Simulation summary

crystal	space group	system	functional	remark	result	observed
Ag3Li3Sn2	Pmm2	+1% biaxial strain parallel to (001)	PET-OMAD-S (machine-learned potential)	-	ΔE vs. the undeformed cell 1.454 meV/atom; mean in-plane stress (negative in compression) 1.195 GPa	-
tetragonal BaC2	I4/mmm	-	DFT-PBE	-	theoretical band gap 1.63 eV	-
C8Si5Zr3	P3m1	-	DFT-PBE	-	lowest Γ-point phonon frequency excluding acoustic modes (imaginary reported as negative) -26.81 cm⁻¹	-
GaInTe4Zn	C2	-	PET-OMat-S (machine-learned potential)	-	incompressibility 27 GPa	-
gallium(II) sulfide	-	nanosheet	HSE06@PBE	-	electron affinity χ 3.24 eV	-
cubic potassium antimonide	Fm-3m	using the K3Bi cell parameters	WC	-	theoretical band gap 0.67 eV	K3Sb (cubic, Fm-3m): band gap = 1.4 eV (p-type photocathode)
copper zinc tin sulfide	I-4	+1.6% biaxial strain parallel to (001)	DFT-PBEsol	-	a 5.469 Å; unit cell dimension c 10.54 Å; crystal density 4.628 g/cm3; mean nearest-neighbour distance 2.316 Å; d_min(Cu–first shell) 2.290 Å; distance from Cu to its farthest first-shell neighbor 2.292 Å	unstrained Cu2ZnSnS4 (kesterite, I-4): a = 5.434, c = 10.856 Å (single crystal, single-crystal XRD); unstrained Cu2ZnSnS4 (tetragonal, I-4): density = 4.49 g/cm³
R8 Si	R-3	-	SCC-DFTB (tight binding)	-	atomic volume 18.2 Å^3/atom	Si (Fd-3m): volume = 20.02 Å³/atom (diffraction)
AsGaIn2Sb2	P3m1	-	DFT-HSE06	-	theoretical band gap 0.00 eV	-
CuMo3	R-3m	on the lattice of CuAl3	DFT-PBE	-	direction-averaged Drude plasma frequency 5.511 eV; in-plane Drude plasma frequency 6.088 eV; bare c-axis plasma frequency ωp,c 4.121 eV; directionally averaged resistivity–mean free path product 6.851 10⁻¹⁶ Ω m²; basal-plane resistivity scaling figure of merit (ρ0λ) 5.835 10⁻¹⁶ Ω m²; product of resistivity and electron mean free path along the c direction 10.52 10⁻¹⁶ Ω m²	-
Na2Be3S4	P-6m2	+2.4% biaxial strain in the (0001) plane	DFT-PBEsol	-	lattice strain Δd/d0 of the (0001) planes -1.061 %	-
Sn2GeSi	Pmm2	-1.5% uniaxial strain along [100]	DFT-PBE	doubtful	density of states N(E) averaged over approximately EF ± 0.2 eV 0.078 states/eV per atom	-